{"formula": "InGaAlP3(010) surface", "sg": "No. 8", "case": "4.0 Å film", "xc": "WC", "ionization potential (IP) [eV]": 5.56}
{"formula": "SnSi3Ge4", "sg": "No. 160", "case": "indium at the tin position, 1 in 4", "xc": "PBEsol", "a [Å]": 4.000, "lattice constant c [Å]": 39.85, "average bond length at the dopant site (4 nearest neighbors) [Å]": 2.558, "per-atom volume change ΔV/V0 [%]": -0.333}
{"formula": "SrH2", "case": "slab cut parallel to the (001) plane, about 14 Å thick", "xc": "PBE+D3(BJ)", "electron affinity (EA) [eV]": 1.18}
{"formula": "Tl", "sg": "Im-3m", "xc": "PBEsol", "a [Å]": 3.856, "density [g/cc]": 11.83, "avg. NN distance rNN [Å]": 3.340, "average distance from Tl to its 8 nearest neighbors [Å]": 3.340, "measured": "a = 3.88 Å (β, bcc), density 11.75 g/cm³ (β, bcc, high-temperature phase, actual measurement temperature unclear)"}
{"formula": "In2GaB3N3P3", "sg": "No. 157", "xc": "HSEsol", "remark": "doubtful: it includes the strain energy of another functional's geometry", "mixing enthalpy with respect to P3m1 InBNP and P3m1 GaBNP [meV/atom]": -4.200}
{"formula": "TaNb2CN2(010) surface", "sg": "No. 71", "case": "8.8 Å film", "xc": "r2SCAN", "computed energy band gap [eV]": 0.00}
{"formula": "Ge3C(11-20) surface", "sg": "No. 187", "case": "5.5 Å film", "xc": "r2SCAN", "work function Φ [eV]": 4.66}
{"formula": "HfTiSi2", "sg": "No. 31", "xc": "PBE", "ΔEf [eV atom⁻¹]": -0.83}
{"formula": "InAl2As3", "sg": "No. 156", "case": "neutral indium vacancy, 24-atom cell, from the pure elements", "xc": "LDA", "remark": "doubtful", "formation energy [eV]": 2.95}
{"formula": "diamond cubic Si", "sg": "Fd-3m", "xc": "r2SCAN", "volume [Å³/atom]": 20.2, "measured": "volume 20.02 Å³/atom (300 K, diffraction)"}
{"formula": "β-W-type Nb3In", "xc": "MACE-MPA-0 (machine-learned potential)", "ΔEf [eV atom⁻¹]": 0.00}
{"formula": "TiBrCl(101) surface", "sg": "No. 129", "case": "10.8 Å film", "xc": "WC", "net magnetization [Bohr magnetons per atom]": 0.67}